Computed values

MnCr2Zr (F-43m) by HISS (remark: without LO-TO splitting) => highest phonon wavenumber at q = 0 (without LO–TO splitting) 280 cm-1
V3Pb (Cmcm) by DFT-r2SCAN (remark: without LO-TO splitting) => highest phonon wavenumber at q = 0 (without LO–TO splitting) 285 cm-1
Y2ZnPt3 (R-3m), on the lattice of Y2ZnNi3 by HISS (remark: without LO-TO splitting) => highest phonon wavenumber at q = 0 (without LO–TO splitting) 335 cm-1
CdSc2 (Cmcm) by DFT-r2SCAN (remark: without LO-TO splitting) => highest phonon wavenumber at q = 0 (without LO–TO splitting) 238 cm-1
Na3SH (Pm-3m) by DFT (LDA) (remark: without LO-TO splitting) => highest phonon wavenumber at q = 0 (without LO–TO splitting) 975 cm-1
GaIn2P3 (P3m1) by DFT-PBEsol (remark: without LO-TO splitting) => highest phonon wavenumber at q = 0 (without LO–TO splitting) 367 cm-1
Ni2ZrSi2 (I4/mmm), -2.25% (110) biaxial strain by PET-OMat-S (machine-learned potential) (remark: without LO-TO splitting) => highest phonon wavenumber at q = 0 (without LO–TO splitting) 522 cm-1
In2CuAsSe2 (I-4m2), -3% (001) biaxial strain by BEEF-vdW (remark: without LO-TO splitting) => highest phonon wavenumber at q = 0 (without LO–TO splitting) 217 cm-1
In3V2HfTi6 (Cmmm) by DFT-HSE06 (remark: without LO-TO splitting) => highest phonon wavenumber at q = 0 (without LO–TO splitting) 273 cm-1
Te (P3221) by rVV10 (remark: without LO-TO splitting) => highest phonon wavenumber at q = 0 (without LO–TO splitting) 161 cm-1; vs experiment: Te (crystalline tellurium, P3121): highest zone-centre phonon = 142 cm⁻¹ (Raman scattering)
AlBrI2 (Cm) by r²SCAN+D3(BJ) (remark: without LO-TO splitting) => highest phonon wavenumber at q = 0 (without LO–TO splitting) 439 cm-1
Ti3Ni2Ga (P4/mmm) by MACE-MPA-0 (machine-learned potential) (remark: without LO-TO splitting) => highest phonon wavenumber at q = 0 (without LO–TO splitting) 258 cm-1
TiRb2Cl4Br2 (I4/mmm), +1.6% (001) biaxial strain by DFT-PBEsol (remark: without LO-TO splitting) => highest phonon wavenumber at q = 0 (without LO–TO splitting) 328 cm-1
BiCuO4 (Cmmm), -1% biaxial strain in the (001) plane by DFT-HSE06 (remark: without LO-TO splitting) => highest phonon wavenumber at q = 0 (without LO–TO splitting) 734 cm-1
HfZrSn2S8 (I-4m2) by MACE-MPA-0 (machine-learned potential) (remark: without LO-TO splitting) => highest phonon wavenumber at q = 0 (without LO–TO splitting) 416 cm-1
SnHf2GeO8 (Cmmm) by PET-OMAD-S (machine-learned potential) (remark: without LO-TO splitting) => highest phonon wavenumber at q = 0 (without LO–TO splitting) 770 cm-1
Rb4AuBr3 (Cmmm) by PET-OMAD-S (machine-learned potential) (remark: without LO-TO splitting) => highest phonon wavenumber at q = 0 (without LO–TO splitting) 91 cm-1
Ga5InSb6 (P3m1) by PET-OMAD-S (machine-learned potential) (remark: without LO-TO splitting) => highest phonon wavenumber at q = 0 (without LO–TO splitting) 212 cm-1
In5AlAs3Bi3 (P3m1) by DFT-r2SCAN (remark: without LO-TO splitting) => highest phonon wavenumber at q = 0 (without LO–TO splitting) 342 cm-1
Ti2HfS6 (P-31m) by optPBE-vdW (remark: without LO-TO splitting) => highest phonon wavenumber at q = 0 (without LO–TO splitting) 336 cm-1
CdSnO3 (C2/m) by r²SCAN+rVV10 (remark: without LO-TO splitting) => highest phonon wavenumber at q = 0 (without LO–TO splitting) 688 cm-1
MoReTaP3 (Cm) by DFT-PBEsol (remark: without LO-TO splitting) => highest phonon wavenumber at q = 0 (without LO–TO splitting) 429 cm-1
Ru4AlTa (F-43m) by HISS (remark: without LO-TO splitting) => highest phonon wavenumber at q = 0 (without LO–TO splitting) 352 cm-1
CuScSi2O6 (R32) by DFT-HSE06 (remark: without LO-TO splitting) => highest phonon wavenumber at q = 0 (without LO–TO splitting) 883 cm-1